Simulation summary

| formula | symmetry | functional | remark | Pugh's ratio B/G | longitudinal wave velocity [km s⁻¹] | transverse elastic wave velocity v$_t$ [km s⁻¹] | average speed of sound [km s⁻¹] | θ$_{Debye}$ [K] | minimum lattice thermal conductivity κ$_{min}$ [W/(m·K)] | expt. |
|---|---|---|---|---|---|---|---|---|---|---|
| Sc$_4$AgS$_2$ | Cmcm | r²SCAN | metallic, and in good metals electrons carry most of the heat | 1.94 | 6.02 | 3.33 | 3.71 | 408 | 0.96 | - |
| KFe$_2$As$_2$ | I4/mmm | r²SCAN | - | 1.57 | 3.80 | 2.23 | 2.47 | 264 | 0.59 | Debye temperature = 224 K (single crystal, calorimetric, relaxation calorimetry) |
| Mg$_2$ScMoO$_6$ | P1 | r²SCAN+U | - | 2.00 | 8.05 | 4.41 | 4.91 | 660 | 1.9 | - |
| C$_8$H$_5$BrO$_4$ | P$\bar{1}$ | r²SCAN+rVV10 | - | 2.00 | 3.88 | 2.12 | 2.37 | 321 | 0.94 | - |
| Ni$_3$Cu | P$\bar{6}$m2 | r²SCAN | metallic, and in good metals electrons carry most of the heat | 2.28 | 5.78 | 3.04 | 3.40 | 458 | 1.4 | - |
| Li(NH3)B3H8 | Cc | r²SCAN+rVV10 | - | 2.43 | 4.46 | 2.30 | 2.58 | 377 | 1.2 | - |
| Ta$_2$Ni$_4$Zn$_3$ | P$\bar{3}$m1 | r²SCAN | metallic, and in good metals electrons carry most of the heat | 4.39 | 4.70 | 1.96 | 2.22 | 282 | 0.87 | - |
| CsFeBP$_3$O$_{11}$ | Pnma | r²SCAN+U | - | 1.93 | 6.79 | 3.76 | 4.19 | 520 | 1.4 | - |